DFT results

Compound	Space group	Case	experiment	Method	Calculated band gap [eV]
Ag$_{2}$TeBr$_{6}$	P2$_{1}$/c, monoclinic	-	-	hybrid DFT (HSE06)	2.71
Co10Ge3O16	R-3m	-	-	hybrid DFT (HSE06)	3.36
HfTe$_{3}$ (hafnium tritelluride)	P2$_{1}$/m, monoclinic	-	-	r2SCAN+rVV10	0.00
rhombohedral lanthanum gallate	R$\bar{3}$c, rhombohedral	-	LaGaO3 (Pnma): band gap = 4.4 eV	hybrid DFT (HSE06)	5.50
GaB$_{15}$As$_{8}$P$_{8}$	C2, monoclinic	-	-	r2SCANh	1.62
CuHg$_{2}$AlS$_{4}$	I$\bar{4}$, tetragonal	-	-	DFT (r2SCAN)	0.50
Ti2Be17	R-3m	-	-	DFT (r2SCAN)	0.00
KLiS	P4/nmm, tetragonal	-	-	hybrid DFT (HSE06)	4.16
Ba$_{8}$Ti$_{3}$Nb$_{4}$O$_{24}$	P3m1, trigonal	-	-	hybrid DFT (HSE06)	3.56
Zn$_{2}$GeSe$_{4}$	I$\bar{4}$2m, tetragonal	start: r²SCAN	-	GW (G₀W₀@r2SCAN)	2.86
YMg$_{16}$In$_{7}$P$_{8}$N$_{32}$	Cm, monoclinic	-	-	r2SCANh	3.22
hexagonal zinc metatitanate	-	-	band gap = 3.1 eV	HSEsol	4.84
Zn2VN3	Cmc21	-	Zn2VN3 (alloy, P63mc): band gap = 2.15 eV (film, optical transmittance edge)	hybrid DFT (HSE06)	2.35
SrCu2Ga	R-3m	-	-	DFT (PBEsol)	0.00
CsAgCO$_{3}$	Ibca, orthorhombic	-	-	DFT (r2SCAN)	2.85
Ga2AlN3	Cmc21	-	Ga2AlN3 (alloy, P63mc): band gap = 4.09 eV (film, photoluminescence peak)	r2SCAN+rVV10	3.20
Si$_{2}$BAs	I$\bar{4}$2d, tetragonal	-	-	DD-RSH-CAM with spin-orbit coupling	0.55
InAl$_{8}$	I4/mmm, tetragonal	-	-	DFT (r2SCAN)	0.00
ordered CaHf$_{0.125}$Ti$_{1.875}$O$_{5}$	Cm, monoclinic	-	-	r2SCANh	4.36
AuIrTe4	P2/m	-	-	hybrid DFT (HSE06)	0.00
Sc$_{4}$PtTe	P2$_{1}$/m, monoclinic	-	-	DFT (r2SCAN)	0.00
ordered Mg$_{0.5}$Hg$_{0.25}$Cd$_{0.25}$Se	I$\bar{4}$2m, tetragonal	-	-	DFT (r2SCAN)	1.51
farringtonite (magnesium phosphate)	-	-	-	DFT (r2SCAN)	5.95
AuBiSb	C2, monoclinic	-	-	HSE06 with spin-orbit coupling	0.00
Gd$_{8}$MnAl$_{7}$O$_{24}$	P$\bar{1}$, triclinic	-	-	DFT (r2SCAN)	1.01
Ni$_{7}$O$_{8}$	Fm$\bar{3}$m, cubic	-	-	r2SCAN+U+rVV10	1.40
BaC$_{4}$O$_{4}$ (barium squarate)	I4/mcm, tetragonal	-	-	hybrid DFT (HSE06)	4.14
RuTa$_{3}$S$_{8}$	Imm2, orthorhombic	-	-	hybrid DFT (HSE06)	0.00
ScPtZn2	Pmmn	-	-	DFT (r2SCAN)	0.00
HfTi2O6	Pbcn	-	-	hybrid DFT (HSE06)	4.85
BaAs$_{2}$S$_{4}$	P2$_{1}$/c, monoclinic	-	-	hybrid DFT (HSE06)	2.43
InSiS$_{3}$	R$\bar{3}$, rhombohedral	-	-	hybrid DFT (HSE06)	2.49